compound; space group; case; method; remark; result; measured
Cu7Cr; Fm-3m, #225; -; HISS; without LO-TO splitting; highest zone-center phonon frequency 272 cm-1; -
AgAu6Fe2; C2/m, #12; -; MACE-MPA-0 (machine-learned potential); -; formation energy 0.13 eV/atom; -
Ti3La4O12; R-3, #148; at 12 gigapascals; r²SCAN; -; calculated band gap 3.41 eV; Ti3La4O12 (R-3) at ambient pressure: band gap = 3.9 eV (powder, diffuse reflectance)
VRbBr3; P63/mmc, #194; uniaxial strain ε = +0.75% along [1-100]; r²SCAN; -; "largest spin moment on one atom 2.659 μB; energy relative to the unstrained cell 0.123 meV/atom; uniaxial stress, positive in tension 0.199 GPa"; unstrained VRbBr3 (P63/mmc): ordered moment = 1.53 μB (for V, neutron diffraction)
bcc germanium; -; -; MS2; -; "density of states within about 0.2 eV of the Fermi level 0.470 states/eV per atom; mean Fermi velocity 16.53 10⁵ m/s"; -
AlGa3PAs3; Pmm2, #25; -; HSE; -; calculated smallest direct gap 1.923 eV; -
PbAs2O6; P-31m, #162; at 7.5 gigapascals; GGA-PBEsol; without LO-TO splitting; highest zone-center phonon frequency 746 cm-1; -
NiIrFeV; Pmmm, #47; ε_biax = +0.5% in the (001) plane; HLE17; doubtful; calculated band gap 0.00 eV; -